DFT results

orthorhombic FeBSe3 [Pmm2]; r²SCAN+rVV10; volume: 19.1 Å³/atom
monoclinic YFeAsO6 [P21/c]; r²SCAN+U+rVV10; volume: 11.4 Å³/atom
triclinic Li3BP2O8 [P-1]; r2SCAN; volume: 10.0 Å³/atom; vs expt.: volume 9.97 Å³/atom (293 K, diffraction)
trigonal KTaS4 [P31]; r2SCAN; volume: 36.8 Å³/atom
orthorhombic Ni2C [Pnnm]; r2SCAN; volume: 9.3 Å³/atom
Bi4As2Se3 [P-3m1]; r²SCAN+D4; volume: 28.2 Å³/atom
triclinic GaMoSbSe5 [P-1], without spin polarization; r²SCAN+rVV10; volume: 24.9 Å³/atom
D019 Fe3Ga [P63/mmc]; r2SCAN; volume: 12.2 Å³/atom; vs expt.: Fe3Ga (Pm-3m): volume 12.67 Å³/atom (diffraction)
monoclinic Ag2HfGeO5 [P21/c]; r2SCAN; volume: 14.1 Å³/atom
tetragonal Pt2ZrSe4 [I41/a]; r²SCAN+rVV10; volume: 20.6 Å³/atom
triclinic ScW2Ge [P-1]; r2SCAN; volume: 17.5 Å³/atom
monoclinic NiInC [Pm]; r2SCAN; volume: 15.2 Å³/atom
orthorhombic CuFeVO5 [Pnma]; r2SCAN; volume: 12.1 Å³/atom
monoclinic CoPtGa2Te6 [C2/m]; r²SCAN+rVV10; volume: 26.6 Å³/atom
monoclinic SrCuAsF7 [P21/m]; r2SCAN; volume: 15.6 Å³/atom
rhombohedral Y9Sb7O24 [R3m]; r2SCAN; volume: 15.5 Å³/atom